HSE06+D3(BJ) gives C6HI2N3O6 (C2) a computed band gap E_g of 2.73 eV.

DFT-PBEsol predicts that MoAu3 (Pmmn) has an E_f of 0.30 eV/atom.

DFT (r2SCAN) predicts that Ti2HfVN4 (R3m) (+3% biaxial strain in the (0001) plane) has a lattice parameter along the a axis of 3.137 Å, a unit cell dimension c of 28.80 Å, a ρ_calc of 7.738 g/cm^3, an average nearest-neighbor distance of 2.160 Å, a minimum first-shell distance around V of 2.128 Å and a longest V–neighbour distance in the first coordination sphere of 2.168 Å.

AM05 gives NaAg2AlCl6 (R3) (+2.4% biaxial strain in the (10-10) plane) a computed band gap E_g of 2.66 eV.

DFT-PBEsol gives CdSO4 (C2/c) a ρ_calc of 4.178 g/cm^3, an average nearest-neighbor distance of 1.611 Å, a lattice parameter along the a axis of 8.062 Å, a unit cell dimension b of 5.312 Å, a unit cell dimension c of 7.811 Å and a lattice angle β of the conventional cell of 97.77 degrees. As measured, CdSO4 (orthorhombic, Pmn21) has a density of 4.69 g/cm³ (298 K).

r²SCAN+D3(BJ)-ATM gives C10H8 (P2_1/c) an average volume per atom of 9.3 Å3/atom. Measurements on it find a volume of 9.51 Å³/atom (293 K, diffraction).

DFT (r2SCAN) predicts that Cs2K2HgSb2 (R-3m) has an E_f of -0.57 eV/atom.

rVV10 predicts that C10H8N2S2 (P2_1/c) has a computed lowest direct bandgap of 2.875 eV.

r²SCAN+rVV10 gives FeCo3Ge (Cmcm) an E_f of -0.16 eV/atom.

DFT-PBEsol predicts that Sr2WTiO6 (C2/m) has a mean density of states in a window of roughly ±0.2 eV centred on E_F of 0.276 states/eV per atom.

SOGGA11 predicts that UGe2 (Cmmm) (+3% biaxial strain in the (100) plane) has a magnetic moment of 0.55 μB/atom. Experiment gives unstrained UGe2 (Cmmm) a saturation moment per atom of 0.467 μB (low temperature).

hybrid DFT (HSE06) predicts that K2Li4SbAs (Pmm2) (+2.25% biaxial strain in the (001) plane, other dimensions held) has a computed lowest direct bandgap of 1.268 eV, an energy difference ΔE with respect to the unstrained lattice of 4.042 meV/atom and an avg. in-plane stress (+ = tension) of 1.178 GPa.

DFT-PBEsol predicts that CsAlTe2 (Immm) has a computed band gap E_g of 1.43 eV.

PBEsol+SOC predicts that EuFCl (P4/nmm) (+2% uniaxial strain along [001]) (remark: doubtful: the gap is so narrow that the bands may be inverted) has a conduction-band effective mass of 1.10 m₀.

DFT (r2SCAN) predicts that MgAu2SiTe4 (I-42m) (remark: doubtful: the gap is so narrow that the bands may be inverted) has a m_h* (harmonic average over directions) of 0.089 m₀.

PET-OMat-S (machine-learned potential) predicts that KCoC4O4 (I-4) has a lowest zone-center optical phonon frequency (negative if imaginary) of 64.05 cm⁻¹.

HISS predicts that NbO2 (I4_1/amd) has a mean density of states in a window of roughly ±0.2 eV centred on E_F of 0.168 states/eV per atom, a G_Hill of 112.7 GPa, a Hill Young's modulus E_H of 289.8 GPa, an energy relative to the I41/a phase of 156.5 meV/atom, a polycrystalline Poisson's ratio ν (Hill average) of 0.285 and a speed of sound (longitudinal, polycrystalline) of 7.924 km/s. In the lab, NbO2 (tetragonal, I41/a) shows a shear modulus of 97.7 GPa (298 K, Hill average from single-crystal constants, ultrasonic pulse), a Poisson's ratio of 0.318 (298 K, Hill average from single-crystal constants, ultrasonic pulse) and a longitudinal speed of sound of 7.877 km/s (298 K, Hill average from single-crystal constants, ultrasonic pulse).

hybrid DFT (HSE06) predicts that TaRh (Pnma) has a mean density of states in a window of roughly ±0.4 eV centred on E_F of 0.596 states/eV per atom and an energy relative to the Pmma phase of 38.53 meV/atom.

SCAN predicts that Au3InSb2 (Cmcm) (+1% uniaxial strain along [100]) has an average volume per atom of 22.6 Å3/atom.

DFT-PBEsol predicts that IrCoCu2Al6 (P-3m1) (P-3m1 order with 0% unlike pairs) has a mean density of states in a window of roughly ±0.4 eV centred on E_F of 0.291 states/eV per atom and a ΔE vs. P3m1 order of -1.472 meV/atom.

DFT-PBEsol predicts that YNi4B (P6/mmm) (at 2.5 GPa) has an average volume per atom of 11.8 Å3/atom.

DFT (r2SCAN) predicts that Pt5NiAl6 (Cmmm) has an E_f of -0.95 eV/atom.

rMS-RPBEl gives CoIrPt2Cu2 (C2/m) a mean density of states in a window of roughly ±0.2 eV centred on E_F of 0.706 states/eV per atom, a spin polarization near E_F of -31.22 % and a largest atomic spin magnetic moment of 2.091 μ_B.

DFT-PBEsol gives Li3PSSe3 (Cm) an E_f of -0.79 eV/atom.